DFT results

compound	space group	case	theory	volume [Å³/atom]	experimental value
tetragonal KCeTiO4 (potassium cerium titanium oxide)	P4/nmm	-	r2SCAN+U	14.1	-
AgAlS2	R-3m	-	r2SCAN+rVV10	17.2	AgAlS2 (P3m1): volume = 18.14 Å³/atom (diffraction)
orthorhombic AcCoO3 (actinium cobalt oxide)	Imma	-	HSE	11.8	-
ReS2Br8	C2/m	-	r2SCAN+rVV10	28.4	-
tetragonal V-Pt compound V2Pt3	I4/mmm	-	LDA	13.7	-
monoclinic LaCoC2 (lanthanum cobalt carbide)	Cc	-	r²SCAN	13.5	-
TaCoSi	P-62m	no spin	r²SCAN	13.1	-
tetragonal Y2Zn2InH2 (yttrium zinc indium hydride)	P4bm	-	r²SCAN	16.6	-
cubic Pt-Ga-Al compound PtGaAl	F-43m	-	r²SCAN	17.2	-
monoclinic Sr(BrO3)2·H2O	C2/c	-	r2SCAN+rVV10	12.8	-
monoclinic C4N3Cl7	Pm	-	r2SCAN+D4	23.3	-
CaAlOsO5	C2/c	-	r2SCAN+rVV10	11.9	-